Simulation summary

When Fe<sub>3</sub>InSn<sub>2</sub> (P6/mmm) (P = 4 GPa) is calculated with DFT-PBEsol, the average DOS within approximately ±0.4 eV of the Fermi level is 0.594 states/eV per atom and the max. atomic spin moment m<sub>s</sub> is 1.811 Bohr magnetons.
When CuPS<sub>3</sub> (P4<sub>2</sub>/mnm) is calculated with DFT-HSE06, the electron band mass is 1.26 m_e.
Experimentally, PdSe (P42/mbc) has a volume of 19.50 Å³/atom (153 K, diffraction). We ran DFT-r2SCAN on PdSe (P63/mmc) and found that its volume is 18 Å3/atom.
We ran PBE+U on BaGdMn<sub>4</sub>O<sub>7</sub> (Cmc2<sub>1</sub>) and found that its max. atomic spin moment m<sub>s</sub> is 6.830 Bohr magnetons.
We ran WC on Ca3Ag2Sn (P4/mmm) (on the lattice of Ca3Ag2Ga) and found that its average DOS within approximately ±0.2 eV of the Fermi level is 0.509 states/eV per atom.
We ran DFT-HSE06 on Fe<sub>2</sub>In<sub>3</sub> (P-3m1) and found that its magnetization M is 1.0 μ_B/atom.
When Cu<sub>3</sub>IrTa<sub>4</sub> (Pmmm) is calculated with DFT-r2SCAN, the longest Ir–X distance (X = first-shell neighbor) is 2.795 Å.
When BaFePdP2 (F222) is calculated with DFT-PBEsol, the calculated band-gap energy is 0.0 eV.
We ran sX-LDA on C<sub>26</sub>H<sub>8</sub>F<sub>4</sub>N<sub>4</sub>S<sub>2</sub> (P2<sub>1</sub>/c) (P = 1 GPa) and found that its calculated minimum vertical band gap is 0.484 eV.
When Fe<sub>2</sub>Ge<sub>4</sub>SeTe<sub>5</sub> (C2/m) is calculated with DFT-HSE06, the max. atomic spin moment m<sub>s</sub> is 3.418 Bohr magnetons.
When Co<sub>4</sub>Ga<sub>2</sub>MgV (P4/mmm) is calculated with MACE-MPA-0 (machine-learned potential), the modulus of rigidity (Hill average) is 74.84 GPa, the Young's modulus E in the Hill approximation is 195.1 GPa, the stiffness matrix element C11 is 298.7 GPa, the stiffness matrix element C12 is 63.43 GPa, the stiffness matrix element C13 is 139.2 GPa and the stiffness matrix element C33 is 206.7 GPa.
When As<sub>2</sub>Co<sub>5</sub>Y<sub>2</sub> (P4/mmm) is calculated with DFT (LDA), the average DOS within approximately ±0.2 eV of the Fermi level is 0.793 states/eV per atom, the spin polarization near E<sub>F</sub> is -28.89 %, the modulus of rigidity (Hill average) is 69.78 GPa, the Young's modulus E in the Hill approximation is 181.2 GPa, the stiffness matrix element C11 is 248.9 GPa and the stiffness matrix element C12 is 77.78 GPa.
We ran BLYP on C<sub>4</sub>HfW<sub>2</sub>Zr (C2/m) and found that its average DOS within approximately ±0.2 eV of the Fermi level is 0.311 states/eV per atom.
Experiment gives C4HN5 (P21/c) a = 6.016, b = 11.217, c = 7.562 Å (single crystal, 200 K, single-crystal X-ray diffraction, on the paper's own axes). We ran r²SCAN+D3(BJ) on C<sub>4</sub>HN<sub>5</sub> (P2<sub>1</sub>/c) (P = 4 GPa) and found that its unit-cell parameter a is 5.817 Å, its cell length b is 9.725 Å, its c-axis lattice parameter is 7.338 Å, its theoretical density is 1.906 g/cc, its average nearest-neighbour interatomic distance is 1.194 Å and its d<sub>min</sub>(C–first shell) is 1.152 Å.
Measurements on In2S3 (β, I41/amd) find a smallest direct gap of 2.0 eV (300 K, optical). When In2S3 (P21/m) is calculated with DD-r²SCANH, the calculated minimum vertical band gap is 2.498 eV.
When AlGaInSb<sub>3</sub> (Cm) is calculated with DFT-r2SCAN, the volume is 31 Å3/atom.
When Ag<sub>2</sub>Cl<sub>4</sub>Zn (Fmm2) is calculated with DFT-HSE06, the calculated band-gap energy is 3.8 eV.
We ran DFT-r2SCAN on CrHg<sub>3</sub> (I4/mmm) (remark: not the ground state) and found that its E<sub>form</sub> is 0.2 eV per atom.
When W2Mo2Se3Te5 (Cm) (at 8 GPa) is calculated with B3PW91, the calculated minimum vertical band gap is 1.786 eV.
We ran DFT-r2SCAN on Mg<sub>2</sub>MnN<sub>3</sub> (P-1) (-3% [001] uniaxial strain) and found that its magnetization M is 0.0 μ_B/atom.
We ran DFT-r2SCAN on Ga5Al2Sb7 (I-4m2) (-2.4% uniaxial strain along [001]) and found that its hole effective mass (harmonic mean over directions) is 0.100 m_e, its E<sub>strain</sub> is 3.265 meV/atom and its σ (uniaxial, tension positive) is -1.442 GPa.
We ran vdW-DF-cx on Cu2CdGeS3Te (Cm) and found that its calculated band-gap energy is 0.3 eV.
We ran DFT-r2SCAN on Ba2UMnS6 (Fm-3m) (+1% uniaxial strain along [110]) and found that its volume is 25 Å3/atom.
Experimentally, HfTiO4 (orthorhombic, Pbcn) has an optical gap of 3.42 eV (film, as deposited, indirect allowed transition, XPS Hf:Ti 0.48:0.52, optical absorption). When HfTiO4 (P212121) is calculated with DFT-r2SCAN, the calculated band-gap energy is 3.0 eV.
Experimentally, Ba3V2O8 (R-3m) has an optical gap of 4.0 eV (rhombohedral, fundamental absorption boundary, optical absorption). We ran rMGGAC on Ba3V2O8 (R-3m) (remark: doubtful: the differences between the cells may be largely numerical noise or rounding) and found that its calculated minimum vertical band gap is 4.675 eV.
As measured, unstrained C18H10Cl2O2S2 (P-1) has an optical gap of 2.08 eV (295 K, optical spectroscopy). When C18H10Cl2O2S2 (P-1) (+0.75% uniaxial strain along [100]) is calculated with rVV10, the calculated band-gap energy is 1.2 eV.
We ran PET-MAD-S 1.6 (machine-learned potential) on CuGa<sub>2</sub>Ti (Cmcm) and found that its E<sub>form</sub> is -0.3 eV per atom.
When Ag<sub>2</sub>AuCu<sub>5</sub>In<sub>6</sub>Sn<sub>2</sub> (Fmm2) (biaxially strained by +2.4% in the (010) plane, cell otherwise fixed) is calculated with DFT-PBEsol (remark: doubtful), the average DOS within approximately ±0.4 eV of the Fermi level is 0.315 states/eV per atom and the E<sub>strain</sub> is 10.66 meV/atom.
We ran DFT-PBEsol on ClLa<sub>2</sub>NO (P3m1) (constrained to the Ac<sub>2</sub>NOCl lattice) and found that its stiffness matrix element C33 is 48.01 GPa, its stiffness matrix element C44 is 16.99 GPa, its Hill-averaged Poisson ratio is 0.237, its longitudinal acoustic velocity (polycrystalline average) is 3.514 km s⁻¹, its polycrystalline shear wave velocity is 2.062 km s⁻¹ and its θ<sub>D</sub>^el is 240.7 K.
When PtSe<sub>2</sub>Te<sub>2</sub>Ti (P3m1) (+3% [1-100] uniaxial strain) is calculated with rev-vdW-DF2, the average DOS within approximately ±0.2 eV of the Fermi level is 0.497 states/eV per atom, the E<sub>strain</sub> is 5.382 meV/atom and the σ (uniaxial, tension positive) is 2.372 GPa.
When O<sub>4</sub>SiTi (I4<sub>1</sub>/a) (+4.5% [110] uniaxial strain) is calculated with DFT-HSE06, the calculated minimum vertical band gap is 3.997 eV.
We ran DFT-HSE06 on Si2GeC3 (Cm) (Cm order with 33% unlike pairs) (remark: doubtful: it includes the strain energy of another functional's geometry) and found that its E<sub>rel</sub> (reference: Cm ordering, 50% unlike pairs) is 6.886 meV/atom.